Computed values

We ran HSE06 on rhombohedral CsLaSTe in R3m (-3.6% (0001) biaxial strain, out-of-plane dimension fixed) and found that its calculated minimum direct energy gap is 2.521 eV, its ΔE vs. the undeformed cell is 25.63 meV/atom and its mean biaxial stress (tension positive) is -3.210 GPa.
We ran HSE06 on orthorhombic SrLaNaSTe$_2$ in Cmcm and found that its calculated minimum direct energy gap is 2.234 eV.
When hexagonal Cd$_4$ScAlO$_7$ in P6$_3$/mmc (cell parameters taken from Zn$_4$ScAlO$_7$) is calculated with PBEsol, the calculated minimum direct energy gap is 0.674 eV.
Measurements on unstrained GeO2 (rutile, P42/mnm) find a band gap of 4.68 eV. We ran HSE06 on GeO2 in C2/m (-0.5% uniaxial strain along [001]) and found that its calculated minimum direct energy gap is 5.611 eV, its ΔE vs. the undeformed cell is 0.040 meV/atom and its axial stress under uniaxial loading (tensile positive) is -0.113 GPa.
When trigonal AlBN$_2$ in P3m1 is calculated with HSEsol, the calculated minimum direct energy gap is 6.464 eV and the hole effective mass (harmonic mean over directions) is 0.773 m_0.
When M-type LuTaO4 in C2/c is calculated with HSEsol, the calculated minimum direct energy gap is 5.724 eV.
When orthorhombic SrO$_2$ in Pnma ((001) in-plane biaxial strain of -1.6%) is calculated with TPSSh, the calculated minimum direct energy gap is 4.403 eV and the median optical transition energy is 11.25 eV.
We ran mTASK on CaZnGe2O6 in R-3 and found that its calculated minimum direct energy gap is 5.548 eV.
When monoclinic Ag$_2$SiTe$_3$ in Cc is calculated with B1WC, the calculated minimum direct energy gap is 1.122 eV.
We ran HSE06 on orthorhombic Ba$_2$Mg$_2$SiGe in Pmc2$_1$ and found that its calculated minimum direct energy gap is 0.394 eV and its median optical transition energy is 2.155 eV.
When tetragonal CsSrP in P4/nmm (cell parameters taken from CsCaP) is calculated with B3LYP, the calculated minimum direct energy gap is 2.596 eV.
When Pb5Hf3Ti2O15 in R3m (at 10 GPa) is calculated with HSE06, the calculated minimum direct energy gap is 3.790 eV.
When trigonal HfZrSe$_2$Te$_2$ in P$\bar{3}$m1 ((0001) in-plane biaxial strain of +1%) is calculated with HSEsol, the calculated minimum direct energy gap is 0.949 eV.
When rhombohedral Pb$_2$Zn$_2$SSe$_3$ in R3m is calculated with r2SCAN, the calculated minimum direct energy gap is 1.336 eV.
When triclinic C$_6$H$_{10}$Cl$_4$N$_4$Pt in P$\bar{1}$ (pressure: 6 GPa) is calculated with M05, the calculated minimum direct energy gap is 5.317 eV.
We ran WC on Ga2AlAs2P in P3m1 and found that its calculated minimum direct energy gap is 0.706 eV.
Experimentally, unstrained MgGeO3 (Pbca) has an optical gap of 5.68 eV (polycrystal, 295 K, diffuse reflectance). We ran r2SCAN on post-perovskite MgGeO$_3$ ((100) in-plane biaxial strain of -1%) and found that its calculated minimum direct energy gap is 3.748 eV.
When monoclinic SnGeO$_2$ in Pc ((010) in-plane biaxial strain of +1%) is calculated with HSE06, the calculated minimum direct energy gap is 2.666 eV and the median optical transition energy is 5.583 eV.
When monoclinic K$_2$TaNbO$_6$ in Cm is calculated with GW (G0W0@r²SCAN), the calculated minimum direct energy gap is 3.789 eV.
When tetragonal Mg$_2$GeSiN$_4$ in I$\bar{4}$2m is calculated with HSE06, the calculated minimum direct energy gap is 3.969 eV.
When monoclinic Sn$_3$Sb$_6$Te$_{11}$Se in Cm is calculated with HSEsol, the calculated minimum direct energy gap is 0.477 eV.
When monoclinic Ga$_4$TiO$_8$ in C2/m (pressure: 6 GPa) is calculated with PBEsol, the calculated minimum direct energy gap is 2.688 eV.
When trigonal CsK$_5$P$_2$ in P3m1 is calculated with SCAN+rVV10, the calculated minimum direct energy gap is 0.651 eV.
We ran LDA on trigonal Sb$_7$AlN$_4$P$_4$ in P3m1 (remark: doubtful: the gap is so narrow that the bands may be crossed or inverted) and found that its calculated minimum direct energy gap is 0.385 eV.